According to GW (G0W0@PBEsol), tellurium trioxide [No. 12] has a calculated minimum direct band gap of 5.038 eV. At the HSE06+D3 level, orange mercuric iodide [No. 141] shows a calculated minimum direct band gap of 2.243 eV. In the lab, HgI2 (tetragonal, P42/nmc) shows a band gap of 2.13 eV (300 K, direct). At the DFT-r2SCAN level, the (11-20) CuScSe2 surface [No. 156] (slab thickness = 3.9 Å) shows a calculated minimum direct band gap of 1.614 eV. At the HISS level, LaCN2F [No. 11] shows a calculated minimum direct band gap of 5.035 eV. At the r²SCAN+D3(BJ)-ATM level, Sb2OSSe [No. 12] shows a calculated minimum direct band gap of 1.287 eV. According to HISS+SOC, the (100) HgCs2ClBr3 surface [No. 71] (slab thickness = 5.4 Å) has a calculated minimum direct band gap of 3.976 eV. According to DFT-HSE06, the (110) CsPSSe2 surface [No. 71] (slab thickness = 11.4 Å) has a calculated minimum direct band gap of 2.588 eV. At the DFT-r2SCAN level, SnAg2RaS4 [No. 23] shows a calculated minimum direct band gap of 1.475 eV. According to DFT-HSE06, the (100) Zn2NBr surface [No. 33] (slab thickness = 15.5 Å) has a calculated minimum direct band gap of 2.732 eV. When bulk Zn2NBr (Pna21) is measured, the band gap is 3.28 eV. At the HSE12 level, the (110) HgAg2GeS2Te2 surface [No. 42] (slab thickness = 6.0 Å) shows a calculated minimum direct band gap of 2.410 eV. At the DFT-PBEsol level, the (11-20) Bi2Na3K3 surface [No. 156] (slab thickness = 11.3 Å) shows a calculated minimum direct band gap of 0.273 eV. At the DFT-r2SCAN level, the (010) Pb3SeTe2 surface [No. 15] (slab thickness = 6.7 Å) (remark: doubtful: the gap is so narrow that the bands may be crossed or inverted) shows a calculated minimum direct band gap of 0.361 eV.